Calculations on a nanosheet of ZrPtS2Se2 with r²SCAN yield a theoretical band gap E_g of 0.90 eV.
Experimentally, Mo0.25W0.75S2 (alloy, P63/mmc) has a band gap of 2.27 eV (1 layer, 300 K, scanning tunnelling spectroscopy). Calculations on W3MoS8 (P-6m2, #187) (-4.5% biaxial strain in (0001), no Poisson relaxation) with r²SCAN yield a theoretical band gap E_g of 0.97 eV.
Experiment gives unstrained CdS (phase not stated) a band gap of 2.4 eV (bulk macrocrystals). Calculations on CdS (P6_3mc, #186) (+0.75% strain applied along the [0001] axis) with GGA-PBE yield a theoretical band gap E_g of 1.16 eV.
With GGA-PBEsol, we obtain for K2ZrO3 (Pnma, #62) (shear strain of +4.5% between the [001] and [010] directions) a theoretical band gap E_g of 3.76 eV.
With PBE+D3(BJ), we obtain for ScVAs3I3 (Pm, #6) (+2.4% biaxial strain in (001), no Poisson relaxation) a theoretical band gap E_g of 0.00 eV.
Calculations on BiRuO3 (R3c, #161) (-1.2% strain applied along the [0001] axis) with r²SCAN yield a theoretical band gap E_g of 0.00 eV.
Calculations on Cu2InAlS4 (P-3m1) with GGA-PBE yield a theoretical band gap E_g of 1.16 eV.
Experimentally, Ge2SSe (alloy, Pnma) has a band gap of 1.38 eV (polarised absorption and photoreflectance). With rev-vdW-DF2, we obtain for Ge2SSe (R-3m, #166) (remark: doubtful: the gap is so narrow that the bands may be crossed or inverted) a theoretical band gap E_g of 0.03 eV.
When NiTe2 (P-3m1) is measured, the band gap is 0 eV (a metal, no gap). Calculations on NiTe2 (P6_3/mmc, #194) with revTPSS yield a theoretical band gap E_g of 0.00 eV.
With HSE06@PBE, we obtain for anhydrite (CaSO4) (Cmcm, #63) (+1.6% strain applied along the [100] axis) a theoretical band gap E_g of 8.08 eV.
With HSE03, we obtain for HfZr3O8 (Pm-3m, #221) a theoretical band gap E_g of 4.77 eV.
Calculations on Ga2AlAs3 (Imm2) (-1% biaxial strain in the (001) plane) with revPBE yield a theoretical band gap E_g of 1.12 eV.
Calculations on Ti2Si3C5 (P3m1, #156) (+0.5% strain applied along the [0001] axis) with HSE yield a theoretical band gap E_g of 1.93 eV.
In the lab, MoNiP (P-62m) shows a band gap of 0 eV (Fe2P type, a metal, no gap). Calculations on MoNiP (P-62m, #189) with GGA-PBE yield a theoretical band gap E_g of 0.00 eV.
Measurements on MnP (Pnma) find a band gap of 0 eV (a metal, no gap). Calculations on MnP (P63/mmc) with GGA-PBE (remark: not the ground state) yield a theoretical band gap E_g of 0.00 eV.
In experiments on Mo0.5Ru0.5 (alloy), the band gap is 0 eV (a metal, no gap). Calculations on MoRu (Amm2, #38) with GGA-PBE yield a theoretical band gap E_g of 0.00 eV.
As measured, unstrained SiC (3C, F-43m) has a band gap of 2.2 eV (bulk). With HSE06@PBE, we obtain for 3C-SiC (-1.5% strain applied along the [110] axis) a theoretical band gap E_g of 2.13 eV.
Calculations on SbGa2PAs2 (Imm2, #44) with MS2 yield a theoretical band gap E_g of 0.00 eV.
Calculations on TiGeO4 (Cmmm, #65) (biaxially strained by -1.6% in the (001) plane) with B3LYP yield a theoretical band gap E_g of 3.09 eV.
Calculations on Ge2STe (R3m) (+1.5% biaxial strain in the (10-10) plane) with HSE06@PBE yield a theoretical band gap E_g of 0.44 eV.
As measured, RbI (Fm-3m) has a band gap of 6.1 eV (rocksalt). Calculations on NaCl-type RbI with GGA-PBEsol yield a theoretical band gap E_g of 3.62 eV.
With r2SCAN+D3(BJ), we obtain for LiS2O2Cl (Imm2, #44) a theoretical band gap E_g of 2.27 eV.
With GGA-PBE, we obtain for Ti3V3Tl2C2 (P-4m2, #115) a theoretical band gap E_g of 0.00 eV.
Calculations on SrFe2HfO6 (R3, #146) (+3% biaxial strain in (0001), no Poisson relaxation) with GGA-PBE yield a theoretical band gap E_g of 0.93 eV.
When InSe (P63/mmc) is measured, the band gap is 1.34 eV (as the energy of the lowest free exciton, at 17 K, by optical absorption, on a single crystal). Calculations on β-InSe (P63/mmc) (-3% biaxial strain in the (0001) plane) with HSE06@PBE yield a theoretical band gap E_g of 1.54 eV.
Calculations on Ga5AlSb6 (Cm, #8) (shear strain of +1.8% between the [010] and [100] directions) with DFT-LDA (remark: doubtful: the gap is so narrow that the bands may be crossed or inverted) yield a theoretical band gap E_g of 0.03 eV.
Calculations on SnSiO4 (P2) (-1% uniaxial strain along [010]) with HSE06@PBE yield a theoretical band gap E_g of 4.04 eV.
Calculations on ZrVC2 (R-3m, #166) with SCAN yield a theoretical band gap E_g of 0.00 eV.
Calculations on MgPt3N3F3 (Pm, #6) (biaxially strained by -1% in the (001) plane) with GGA-PBE yield a theoretical band gap E_g of 0.00 eV.
With GGA-PBEsol, we obtain for Li2GeWSe6 (R3) (on the lattice of Li2GeWS6) a theoretical band gap E_g of 0.00 eV.
With r²SCAN, we obtain for CuAlSSe (R3m, #160) a theoretical band gap E_g of 0.53 eV.
Experimentally, CdTe (P63mc) has a band gap of 1.47 eV (film, UV-Vis absorption). With DFT-LDA, we obtain for wurtzite CdTe (P6_3mc, #186) a theoretical band gap E_g of 0.70 eV.